Computed values

Calculations on half-Heusler MnNiSb with BEEF-vdW yield a magnetization M of 1.34 μB/atom. In experiments on MnNiSb (F-43m), the saturation moment per atom is 1.31 μB (cubic).
Calculations on monoclinic CeMoO₄Cl [Pc] with optB88-vdW yield a magnetization M of 0.14 μB/atom.
Calculations on berthierite (FeSb₂S₄) [Pnma] with rVV10 yield a magnetization M of 0.00 μB/atom.
Calculations on cubic Cr [Im3̄m] with r²SCAN (remark: in its own antiferromagnetic order) yield a magnetization M of 0.00 μB/atom.
With rVV10, we obtain for α-Sm [R-3m] (remark: 4f moments left out) a magnetization M of 0.00 μB/atom.
Calculations on hexagonal HoMnO₃ [P6₃cm] with PBE+U (remark: 4f moments left out) yield a magnetization M of 0.80 μB/atom.
With GGA-PBE, we obtain for CoS2 [Pa-3] a magnetization M of 0.33 μB/atom. In the lab, it shows a saturation moment per atom of 0.28 μB (ground state).
With vdW-DF3-opt2, we obtain for spinel MnFe₂O₄ [Fd3̄m] a magnetization M of 0.71 μB/atom. Experimentally, it has a saturation moment per atom of 0.693 μB (spinel).
With r²SCAN+rVV10, we obtain for cubic GdPd₃ [Pm3̄m] (remark: in its own antiferromagnetic order) a magnetization M of 0.00 μB/atom. In experiments on GdPd3 (Pm-3m), the saturation moment per atom is 1.75 μB (cubic AuCu3 type, 1.8 K, isothermal magnetisation).
Calculations on orthorhombic Cs₂AgF₄ [Cmce] with vdW-DF2 yield a magnetization M of 0.14 μB/atom. In experiments on it, the saturation moment per atom is 0.1286 μB (saturation magnetization).
Calculations on chalcopyrite AgFeSe₂ with revPBE+D3 (remark: in its own antiferromagnetic order) yield a magnetization M of 0.00 μB/atom.
Calculations on monoclinic perovskite BiMnO₃ [C2/c] with r²SCANh yield a magnetization M of 0.80 μB/atom. Experiment gives it a saturation moment per atom of 0.72 μB (monoclinic distorted perovskite, ceramic, 5 K, magnetometry).
Calculations on trigonal Mn₄Nb₂O₉ [P3̄c1] with BLYP (remark: in its own antiferromagnetic order) yield a magnetization M of 0.00 μB/atom.
Calculations on Heusler Co₂MnGe with revTPSS yield a magnetization M of 1.25 μB/atom. As measured, it has a saturation moment per atom of 1.27 μB (low temperature compared to Tc, SQUID magnetometry).
With vdW-DF3-opt2, we obtain for Mn₅Si₃O₁₂ garnet a magnetization M of 0.15 μB/atom.
With revPBE, we obtain for USi2 [I41/amd] (remark: in its own antiferromagnetic order) a magnetization M of 0.00 μB/atom.